We ran r²SCAN+rVV10 shifted to the HSE06 gap on AgCl₂Rb in Cmcm, No. 63 and found that its refractive index at long wavelengths is 1.74, its electronic permittivity is 3.02, its refractive index at 589 nm is 1.77, its birefringence at long wavelengths is 0.042, its birefringence at 589 nm is 0.043 and its Abbe number is 30.

We ran r2SCAN on Sb₃Sc₆Se₂Te in C2/m, No. 12 and found that its mean Bader charge (Sc) is 1.58 e, its mean Bader charge (Sb) is -1.67 e, its mean Bader charge (Te) is -1.40 e and its mean Bader charge (Se) is -1.53 e.

We ran r2SCAN on FSU in P4/nmm, No. 129 and found that its net magnetic moment is 1.0 μB per atom.

When SrAg2SiSe2S2 in C2 is calculated with r2SCAN, the energy above hull is 22 meV/atom, the cohesive energy is 3.84 eV/atom and the density is 4.87 g/cm³.

We ran r²SCAN+U on Li3V2O2(PO4)2 in P-1 and found that its effective density of valence states at 300 K is 1.7e+20 per cm³, its distance to the next valence band of its spin is 0.22 eV and its distance to the valence top of the other spin is 2.16 eV.

When LaPtAg in Cmcm is calculated with r2SCAN, the plasma frequency is 4.00 eV, the rms Fermi velocity is 5.33 ×10⁵ m/s, the resistivity times mean free path is 17.2 ×10⁻¹⁶ Ω m², the lowest plasma frequency is 3.54 eV, the highest plasma frequency is 4.34 eV and the resistivity times mean free path along best axis is 14.9 ×10⁻¹⁶ Ω m².

When Br₆CsLi₂Tl in P1, No. 1 is calculated with r²SCAN+rVV10, the volume is 32 Å³ per atom.

When Ba4Cu3TiO9 in Pm-3n is calculated with r²SCAN+U, the electrons per atom (filled shells, O 2p) is 5.2 and the band centre from the valence band top (filled shells, O 2p) is -2.27 eV.

When ilmenite-type LiNbO3 in R-3 is calculated with r2SCAN, the bulk modulus is 90 GPa. In experiments on LiNbO3 (R3c), the bulk modulus is 112 GPa.

We ran r2SCAN on Al₅Zr₃ in I4/mmm, No. 139 and found that its colour CIELAB (L*) is 80, its colour CIELAB (a*) is 1, its colour CIELAB (b*) is 3 and its colour CIELAB (C*) is 3.

When AlCuY₂ in Fm3̄m, No. 225 is calculated with r2SCAN, the states at the Fermi level per eV per atom of its element (Y 4d) is 0.96, the states at the Fermi level per eV per atom of its element (Cu 3d) is 0.15 and the states at the Fermi level per eV per atom of its element (Al 3p) is 0.26.

We ran r2SCAN on Ag₃F₇Po in Cm, No. 8 and found that its electrons per atom (filled shells, Ag 4d) is 9.9, its band centre from the valence band top (filled shells, Ag 4d) is -0.98 eV, its electrons per atom (filled shells, Po 6p) is 1.3, its band centre from the valence band top (filled shells, Po 6p) is -5.88 eV, its electrons per atom (filled shells, F 2p) is 5.6 and its band centre from the valence band top (filled shells, F 2p) is -3.85 eV.

When YTh2B6C3 in P6/mmm is calculated with r2SCAN, the nearest neighbours (B–C) is 1.49 Å, the nearest neighbours (Y–B) is 2.61 Å and the nearest neighbours (Th–C) is 2.67 Å.

We ran r2SCAN on Y3Ta2N6 in I4/mmm and found that its absorption of a small sphere in water (400 to 700 nm) is 3.9 μm²/μm³ and its absorption of a small sphere in water (700 to 1350 nm) is 14 μm²/μm³.

We ran r2SCAN on Mn₂TaZr in P4/mmm, No. 123 and found that its states at Fermi level with spin-orbit coupling is 0.56 per eV per atom and its cohesive energy with spin-orbit coupling is 4.87 eV/atom.

We ran r2SCAN on F₆PdSe in R3̄, No. 148 and found that its mean Bader charge (Pd) is 1.38 e, its mean Bader charge (Se) is 2.39 e and its mean Bader charge (F) is -0.63 e.

We ran r2SCAN on Ba6AuP in P-31c and found that its magnetisation is 0.003 T.

When SrLaMnO4 in I4mm is calculated with HSE06, the sizes of the largest moments within atomic spheres (Mn) is 3.32 μB. Experiment gives SrLaMnO4 (alloy, I4/mmm) an ordered moment of 3.06 μB (for Mn, polarized neutron scattering).

When AgBF₆Hg in P1, No. 1 is calculated with HSE06, the computed least direct gap is 3.97 eV, the computed band gap with spin-orbit coupling is 3.77 eV and the computed least direct gap with spin-orbit coupling is 3.87 eV.

We ran r2SCAN on N₈Ra₂Si₅ in Pmn2₁, No. 31 and found that its formation energy is -1.3 eV per atom.

When BiIn₂NiS₆ in P2₁/m, No. 11 is calculated with r²SCAN+rVV10, the net magnetic moment is 0.0 μB per atom.

We ran r2SCAN on As₂Pd₆Si in P6̄2m, No. 189 and found that its reflectance (450 nm) is 53 %, its reflectance (550 nm) is 60 %, its reflectance (633 nm) is 55 % and its reflectance (650 nm) is 54 %.

When AlNNiSc in P4/nmm, No. 129 is calculated with r2SCAN, the electrons per atom (filled shells, N 2p) is 4.3 and the band centre from the Fermi level (filled shells, N 2p) is -4.72 eV.

When CuGa₂InLa in Imm2, No. 44 is calculated with r2SCAN, the bulk modulus is 80 GPa.